Computed values

Q: What does DFT (PBE) give for trigonal ScInGa2O6 [P3m1] (at a pressure of 6 GPa)?
A: The theoretical lowest direct bandgap is 2.247 eV.

Task: estimate the PET-OMat-S (machine-learned potential) result for γ-dicalcium silicate (under biaxial strain of +1% in the (100) plane).
Answer: ΔE vs. the undeformed cell 1.442 meV per atom and mean biaxial stress (tension positive) 1.635 GPa

Task: estimate the DFT (PBEsol) result for tetragonal molybdenum monoarsenide (MoAs) [I4_1md].
Answer: DOS within ~0.2 eV of E_F 0.711 states/eV per atom and average v_F 3.435 10⁵ m/s

Task: estimate the GW (G0W0 from LDA) result for WSeTe [P-6m2] (remark: doubtful).
Answer: theoretical lowest direct bandgap 1.011 eV

Task: estimate the r2SCAN meta-GGA result for a freestanding sheet of PtZrTiS6.
Answer: valence band maximum below the vacuum level 6.47 eV

Q: What does DFT (PBEsol) give for tetragonal CoAgAl [I4mm]?
A: The orientation-averaged ρλ product is 11.73 10⁻¹⁶ Ω m², the basal-plane ρλ is 11.51 10⁻¹⁶ Ω m², the product of resistivity and electron mean free path along the c direction is 12.22 10⁻¹⁶ Ω m², the Poisson's ratio from the Hill-averaged bulk and shear moduli is 0.311, the polycrystalline longitudinal elastic wave velocity v_l is 5.407 km s⁻¹ and the transverse acoustic velocity v_T in polycrystalline form is 2.834 km s⁻¹.

Q: What does GW (G0W0 from PBE) give for trigonal ordered WSe0.5Te1.5 [P3m1] (remark: doubtful)?
A: The theoretical lowest direct bandgap is 1.302 eV.

Q: What does MACE-MPA-0+D3(BJ) (machine-learned potential) give for rhombohedral STO (SrTiO3) [R3m]?
A: The Debye temperature from elastic constants is 559.7 K.
In experiments on SrTiO3 (Pm-3m), the Debye temperature is 433 K (oxygen-deficient, n-type).

Task: estimate the r²SCAN+rVV10 result for RbAsF6 [R-3].
Answer: theoretical band gap 6.52 eV

Task: estimate the DFT (PBE) result for layered hexagonal scandium nitride (starting from the wurtzite structure).
Answer: ρ 3.623 g/cm³, average nearest-neighbour interatomic distance 2.150 Å, lattice parameter a 3.724 Å, cell length c 4.499 Å and shortest Sc–X distance (X any atom) 2.150 Å
As measured, ScN (phase not stated) has a density of 4.21 g/cm³ (theoretical density, cubic).

Task: estimate the DFT (PBE) result for hexagonal BaVSe3 (under biaxial strain of +2% in the (0001) plane).
Answer: out-of-plane strain ε_⊥ for the (0001) orientation -1.033 %

Q: What does DFT (PBE) give for AlMo [P3m1]?
A: The DOS within ~0.2 eV of E_F is 0.895 states/eV per atom.

Q: What does DFT-LDA give for rhombohedral ScGa2AlO6 [R3] (under biaxial strain of -1.5% in the (0001) plane)?
A: The ΔE vs. the undeformed cell is 6.642 meV per atom and the mean biaxial stress (tension positive) is -7.497 GPa.

Task: estimate the DFT (PBEsol) result for monoclinic PdNi3Si4 [Pm] (uniaxial strain ε = +2% along [001]) (remark: doubtful: the k-mesh, or the interpolation on it, may be too coarse).
Answer: DOS within ~0.2 eV of E_F 0.308 states/eV per atom

Q: What does DFT (PBEsol) give for Pr2O3 [P-3m1] (-0.5% uniaxial strain along [0001])?
A: The mean lateral strain ε_lat is 0.125 %.

Q: What does DFT (PBE) give for orthorhombic ZrSi3O8 [Fmm2]?
A: The theoretical lowest direct bandgap is 4.883 eV.

Task: estimate the DFT-LDA result for tetragonal YBi2O4Cl [P4/mmm] (under biaxial strain of +0.75% in the (110) plane).
Answer: theoretical band gap 1.28 eV
Measurements on unstrained YBi2O4Cl (P4/mmm) find a band gap of 2.5 eV (powder, diffuse reflectance).

Q: What does DFT (PBE) give for Cu3GeO4 [Cm] (at 12 GPa)?
A: The theoretical band gap is 0.00 eV.

Task: estimate the PBE0@PBE result for monoclinic sodium carbonate (Na2CO3) [C2/m].
Answer: theoretical band gap 6.46 eV

Q: What does DFT (PBE) give for monoclinic gadolinium orthogallate (GdGaO3) [C2/m]?
A: The largest local spin magnetic moment μ_spin is 6.769 Bohr magnetons.

Task: estimate the DFT (PBEsol) result for monoclinic SnSi5Ge6 [C2] (under biaxial strain of +2% in the (010) plane, other dimensions fixed).
Answer: minimum optical phonon frequency ω_min at the Γ point (imaginary modes negative) 74.91 1/cm

Task: estimate the DFT (PBE) result for a freestanding sheet of Bi2SeTe2 (uniaxial strain ε_yy = +2%, y in-plane and ⊥ shortest lattice vector) (remark: doubtful).
Answer: E_vac − E_CBM 5.01 eV

Task: estimate the PBE+D3(BJ) result for hexagonal PbCdS2 [P-6m2].
Answer: V/N 31.1 Å^3/atom

Q: What does HSE06@PBE give for wurtzite aluminum nitride (under biaxial strain of -1.5% in the (0001) plane)?
A: The theoretical lowest direct bandgap is 5.716 eV.
Experimentally, unstrained AlN (P63mc) has a band gap of 6.1 eV (direct).